* HfTiSe2Te2 (space group P3m1), +2% biaxial strain in the (0001) plane: r²SCAN+rVV10 lattice constant a 3.843 Å, c 12.79 Å, theoretical density 6.491 g/cm^3, average nearest-neighbor distance 2.696 Å, minimum distance from Te to its nearest neighbors 2.826 Å, longest Te bond length in the first coordination shell 2.881 Å
* zincblende GaN: r2SCAN lattice constant a 4.506 Å, theoretical density 6.077 g/cm^3, average nearest-neighbor distance 1.951 Å, minimum distance from Ga to its nearest neighbors 1.951 Å, longest Ga bond length in the first coordination shell 1.951 Å; vs lab value: a = 4.5 Å (cubic), density = 6.02 g/cm³ (zinc blende, 300 K, X-ray density)
* Co2HfSi2 (space group Fmmm): r2SCAN lattice constant a 5.232 Å, unit-cell parameter b 5.233 Å, c 9.547 Å, theoretical density 8.959 g/cm^3, average nearest-neighbor distance 2.347 Å, average nearest-neighbor distance around Hf (CN = 16) 2.941 Å
* monoclinic RbCN (space group Cc): PBEsol (remark: doubtful) lattice constant a 7.771 Å, unit-cell parameter b 4.525 Å, c 9.266 Å, lattice parameter β (conventional cell) 106.9 °; vs lab value: a = 7.8, b = 4.876, c = 9.527 Å (4 K, neutron powder diffraction, on the paper's own axes)
* AlCV2 MAX phase (space group P6_3/mmc), +1.5% uniaxial deformation along [1-100]: r2SCAN lattice constant a 2.917 Å, c 13.06 Å, theoretical density 4.902 g/cm^3, average nearest-neighbor distance 2.189 Å, minimum distance from C to its nearest neighbors 2.009 Å, longest C bond length in the first coordination shell 2.023 Å; vs lab value: unstrained AlCV2 (211 MAX phase, P63/mmc): a = 2.914, c = 13.19 Å; unstrained AlCV2 (P63/mmc): density = 4.81 g/cm³ (polycrystal)
* Sr2SiF8 (space group C2/m), +3% uniaxial strain along [001]: HSE06 lattice constant a 9.634 Å, unit-cell parameter b 7.392 Å, c 4.799 Å, theoretical density 3.678 g/cm^3, average nearest-neighbor distance 1.934 Å, minimum distance from Si to its nearest neighbors 1.657 Å
* Sc2SeTe (space group P-6m2): r2SCAN lattice constant a 3.956 Å, c 6.817 Å, theoretical density 5.330 g/cm^3, average nearest-neighbor distance 2.816 Å, minimum distance from Se to its nearest neighbors 2.781 Å, longest Se bond length in the first coordination shell 2.781 Å
* SrCuAs (space group P-6m2): r2SCAN lattice constant a 4.209 Å, c 4.387 Å, theoretical density 5.577 g/cm^3, average nearest-neighbor distance 2.712 Å, average nearest-neighbor distance around Cu (CN = 3) 2.430 Å
* As2GeRb2 (space group Ibam): HSE06 lattice constant a 7.364 Å, unit-cell parameter b 13.96 Å, c 6.626 Å, theoretical density 3.836 g/cm^3, average nearest-neighbor distance 2.907 Å, average nearest-neighbor distance around Rb (CN = 10) 3.726 Å
* Cr2Mn3Al (space group P4/mmm), +3% biaxial strain in the (001) plane: r2SCAN lattice constant a 2.893 Å, c 8.379 Å, theoretical density 7.003 g/cm^3, average nearest-neighbor distance 2.433 Å, minimum distance from Cr to its nearest neighbors 2.388 Å, longest Cr bond length in the first coordination shell 2.491 Å
* Co2NiRuSi8 (space group P4/mmm), biaxial ε∥ = +1%, (001) plane: r2SCAN lattice constant a 5.399 Å, c 5.454 Å, theoretical density 5.247 g/cm^3, average nearest-neighbor distance 2.323 Å, minimum distance from Ni to its nearest neighbors 2.355 Å, longest Ni bond length in the first coordination shell 2.355 Å
* Cd4Se5Sn (space group I-4), biaxial ε∥ = +1%, (001) plane: r2SCAN lattice constant a 9.960 Å, c 6.185 Å, theoretical density 5.214 g/cm^3, average nearest-neighbor distance 2.688 Å, minimum distance from Se to its nearest neighbors 2.664 Å, longest Se bond length in the first coordination shell 2.898 Å
* SZn (space group P4_2/mnm): r2SCAN lattice constant a 6.550 Å, c 3.835 Å, theoretical density 3.934 g/cm^3, average nearest-neighbor distance 2.306 Å, average nearest-neighbor distance around Zn (CN = 4) 2.338 Å; vs lab value: SZn (phase not stated): density = 4.09 g/cm³ (298 K, CVD)
* Au9LiPd2 (space group P-3m1): r2SCAN lattice constant a 5.706 Å, c 7.112 Å, theoretical density 16.50 g/cm^3, average nearest-neighbor distance 2.848 Å
* Mg5ZnO6 (space group P-6m2): r2SCAN lattice constant a 3.477 Å, c 12.62 Å, theoretical density 3.556 g/cm^3, average nearest-neighbor distance 2.008 Å, minimum distance from O to its nearest neighbors 2.008 Å, longest O bond length in the first coordination shell 2.142 Å
* ScAuGe (space group F-43m): r2SCAN lattice constant a 6.235 Å, theoretical density 8.621 g/cm^3, average nearest-neighbor distance 2.700 Å, average nearest-neighbor distance around Ge (CN = 4) 2.700 Å